Simulation summary

formula  space group  case  measured  method  remark  result
PdInSn  Ima2  -  -  HSE06 hybrid DFT  -  mean atomic volume 20.5 A^3/atom
SrCaIr2Si2  P4mm  -  -  PET-OMat-S (machine-learned potential)  without LO-TO splitting  highest optical phonon frequency at Γ 373 cm⁻¹
C6K2N6OsZn  Fm-3m, cubic  -  -  DFT (PBEsol)  -  ΔEf -0.09 eV atom⁻¹
Au4CuSn3  Pmm2, orthorhombic  -  -  DFT (PBEsol)  -  mean atomic volume 20.9 A^3/atom
S4Se2TiV2  P-3m1, trigonal  -  -  vdW-DF  -  mean atomic volume 21.2 A^3/atom
TaFeIrZn  F-43m  -  -  DFT (PBEsol)  -  density of states within about 0.2 eV of the Fermi energy 0.213 states/eV per atom; average Fermi velocity 2.505 10⁵ m/s
CaMgO6ScW  Cm, monoclinic  -  -  DFT (PBEsol)  -  B0 174 GPa
wurtzite BeS  -  at a pressure of 8 GPa  -  PBEsol on HSE06 bands + SOC  -  isotropically averaged hole mobility (T = 300 K) 244.4 cm² V⁻¹ s⁻¹; basal-plane hole mobility at room temperature 278.5 cm² V⁻¹ s⁻¹; hole drift mobility μp (∥ c, T = 300 K) 176.2 cm² V⁻¹ s⁻¹
H6RuSr2  Fm-3m, cubic  (001) plane strained biaxially by +1%  unstrained H6RuSr2 (Fm-3m): volume 12.19 Å³/atom (diffraction)  DFT (PBEsol)  -  mean atomic volume 12.0 A^3/atom
BrHISc  P6_3mc, hexagonal  cell parameters taken from YHBrI  -  r2SCAN+D3(BJ)  without LO-TO splitting  highest optical phonon frequency at Γ 900 cm⁻¹
BeMn2O3  Imm2, orthorhombic  -  -  r2SCAN meta-GGA  not the ground state; without LO-TO splitting  highest optical phonon frequency at Γ 726 cm⁻¹
As2BaCaCd  Cmc2_1, orthorhombic  -  -  DFT-LDA  doubtful: it includes the strain energy of another functional's geometry  ΔEf -1.02 eV atom⁻¹